PBE+D3(BJ) predicts that a sheet of gamma-InSe [R3m] (1 layer) has an EA of 4.36 eV. In experiments on InSe (layered, R3m), the electron affinity is 4.45 eV (few layers).
DFT-PBEsol gives a free-standing 2D crystal of Si3H an EA of 3.78 eV.
PW91 predicts that the (11-20) facet of Li2TaSbO6 [#148] (5.2 Å slab) has an EA of 4.19 eV.
WC gives the (100) facet of MgZn2Te3 [#44] (6.5 Å slab) an EA of 3.53 eV.
HSEsol predicts that a sheet of HfSTe (under +2% of biaxial strain in its plane) (remark: doubtful) has an EA of 4.55 eV.
DFT-r2SCAN predicts that the (11-20) facet of MgSnSTe [#160] (6.1 Å slab) has an EA of 3.29 eV.
PBE+D3(BJ) gives a free-standing 2D crystal of hexagonal GaS (2 monolayers) an EA of 3.87 eV.
DFT-PBE gives the (11-20) facet of B2NP [#160] (7.3 Å slab) an EA of 4.83 eV.